DFT-PBE gives orthorhombic ordered Na0.25Li0.75H (space group Pmmm, no. 47) ((100) biaxial strain, ε = -0.75%) a volume of 9.5 Å³/atom.
PET-MAD-S 1.6 (machine-learned potential) gives rhombohedral Pb3ZnSe4 (space group R-3m, no. 166) a volume of 26.5 Å³/atom.
GFN1-xTB (tight binding) gives InGaAlP3 (space group P3m1) (-1% biaxial strain in the (0001) plane) a volume of 22.9 Å³/atom.
DFT-PBEsol gives HfSi5C6 (space group P3m1) a volume of 11.2 Å³/atom.
DFT (r2SCAN) gives trigonal PdAu2Cu (space group P3m1, no. 156) (under 8 GPa) a volume of 14.9 Å³/atom.
DFT-PBE predicts that SnGe3 (space group P-4m2) (+2% biaxial strain in the (100) plane) has a volume of 27.7 Å³/atom.
SevenNet-l3i5 (machine-learned potential) gives chalcopyrite copper aluminium diselenide (space group I-42d, no. 122) a volume of 22.2 Å³/atom. When it is measured, the volume is 21.54 Å³/atom (diffraction).
DFT-PBE gives BaCaZr2O6 (space group Amm2) a volume of 14.8 Å³/atom.
DFT-PBEsol gives tetragonal ordered Mg0.2Zn0.8O (space group I-4m2, no. 119) (uniaxially strained by -1.5% along [001]) a volume of 11.8 Å³/atom.
DFT-PBEsol gives rhombohedral Nb3Mo3Al2 (space group R32, no. 155) ((0001) biaxial strain, ε = -1%) a volume of 15.7 Å³/atom.
PBE+D3(BJ) gives hexagonal WSeTe (space group P63mc, no. 186) ((0001) biaxial strain, ε = -0.75%) a volume of 21.7 Å³/atom.
DFT (LDA) gives monoclinic ordered MoS1.25Se0.75 (space group Pm, no. 6) (Pm chemical order, 25% hetero-pairs) a volume of 18.0 Å³/atom.
GFN1-xTB (tight binding) predicts that wurtzite AlP (space group P63mc) has a volume of 21.5 Å³/atom.
PET-OMAD-S (machine-learned potential) gives monoclinic ZrTiSiGe (space group Pm, no. 6) (under 4 GPa) a volume of 15.9 Å³/atom.
GFN1-xTB (tight binding) predicts that tetragonal CoNi4Si10 (space group I4/m, no. 87) has a volume of 15.0 Å³/atom.
DFT (LDA) gives hcp elemental silver (space group P63/mmc, no. 194) (uniaxially strained by -1% along [0001]) a volume of 16.3 Å³/atom. In the lab, unstrained Ag (P63/mmc) shows a volume of 17.81 Å³/atom (diffraction).